DFT (PBEsol) run on In2AsSb (space group P4/nmm), (100) surface, 5.7 Å film (remark: doubtful) finished: electronic DOS in a window of about ±0.2 eV centered on the Fermi energy = 0.463 states/eV per atom
HSEsol run on eta2-CuAl finished: electronic DOS in a window of about ±0.4 eV centered on the Fermi energy = 0.173 states/eV per atom
HSEsol run on Ga5MoSc2 (space group I4mm, tetragonal), yttrium replacing scandium (Y_Sc), 1-in-8 replacement finished: electronic DOS in a window of about ±0.4 eV centered on the Fermi energy = 0.327 states/eV per atom
DFT (r2SCAN) run on ZrScSi (space group P-62m, hexagonal) finished: electronic DOS in a window of about ±0.4 eV centered on the Fermi energy = 0.990 states/eV per atom
SevenNet-0 (machine-learned potential) run on Nb2YGdO8 (space group I-4m2, tetragonal) finished: formation energy from the elements = -3.03 eV per atom
hybrid DFT (HSE06) run on GaAlLa2O6 (space group P21/c, monoclinic) finished: speed of sound (shear waves, polycrystal) = 3.491 km s⁻¹, elastic Debye temperature θD = 518.0 K
GW (G0W0 from r²SCAN) run on Mg2Pb3GeSn2Se8 (space group C2/m, monoclinic) finished: calculated electronic band gap = 0.71 eV
DFT (PBEsol) run on (110) InAgPdRh surface (space group F-43m, cubic), 4.5 Å thick finished: surface energy σ = 1.45 J m-2
vdW-DF2 run on (100) CoNdSb2 surface (space group P4/nmm, tetragonal), 4.3 Å thick finished: workfunction = 4.31 eV
r²SCAN+D3(BJ) run on Sc2STe2 (space group Cm, monoclinic), 2D sheet, 1-layer-thick film finished: calculated electronic band gap = 0.37 eV
hybrid DFT (HSE06) run on (100) AlBN2 surface (space group P-4m2, tetragonal), 9.8 Å thick finished: calculated Eg^dir = 3.741 eV
r²SCAN+rVV10 run on GaPd14V (space group P4/mmm, tetragonal), neutral vanadium-on-palladium antisite defect (site 5 of 5), 32 atoms per supercell, pure elements as reference (remark: doubtful: it includes the strain energy of another functional's geometry) finished: formation energy E_f = -0.92 eV
AM05 run on Cu3Co3Ni5 (space group Cm, monoclinic) (remark: doubtful: it includes the strain energy of another functional's geometry) finished: formation energy from the elements = 0.07 eV per atom
optB88-vdW run on AlY2 (space group Pnma, orthorhombic) finished: electronic DOS in a window of about ±0.4 eV centered on the Fermi energy = 0.949 states/eV per atom
WC run on (100) orthorhombic Cu3Ge surface, 4.2 Å thick finished: electronic DOS in a window of about ±0.2 eV centered on the Fermi energy = 0.402 states/eV per atom
DFT (PBEsol) run on RuMo2Nb3, film, in (010) orientation,, ≈14-Å-thick layer, film plane {110} in the underlying cubic frame, outermost Ru exchanged for Ag finished: workfunction = 4.52 eV
AM05 run on MgZnSSe (space group Cm), Li substituting for Zn (next to 1 S and 3 Se), 1 in 8 (remark: doubtful: it includes the strain energy of another functional's geometry) finished: ΔE_sub = 0.52 eV
PET-OMAD-S (machine-learned potential) run on W (space group Pm-3n), Na substituting for W (14-fold site), 1 in 32 finished: ΔE_sub = 4.35 eV
hybrid DFT (HSE06) run on AgAlO2 (space group P63/mmc), Se substituting for O, 1 in 16 finished: calculated max. energy gap near EF = 2.346 eV, calculated E_LUMO − E_HOMO = 2.346 eV; vs measured: AgAlO2 (Pna21): optical gap 2.8 eV (give or take 0.1, at an unstated temperature, by diffuse reflectance, on a powder)
SOGGA run on W2S5O (space group I4/mmm, tetragonal) (remark: doubtful: the cell and its end members may not have kept one structure) finished: enthalpy of mixing ΔH_mix from the Pm-3m end members WO3 and WS3 = 41.87 meV/atom
DFT (r2SCAN) run on La4Sr3BaN4Se4 (space group P1, triclinic) finished: mean nearest-neighbour distance of Sr = 2.713 Å
DFT (LDA) run on Pd4Au5 (space group I4/mmm), (110) surface, 12.0 Å film finished: electronic DOS in a window of about ±0.2 eV centered on the Fermi energy = 0.789 states/eV per atom
PBEsol+DMFT run on (110) Ni5Pt4Mn surface (space group P4/m, tetragonal), 8.4 Å thick finished: largest paramagnetic-state d-shell local moment at long times = 3.834 μ_B, largest instantaneous d-shell magnetic moment = 3.950 μ_B
vdW-DF3-opt2 run on BaSbAs2 (space group C2/m, monoclinic) finished: formation energy from the elements = -0.65 eV per atom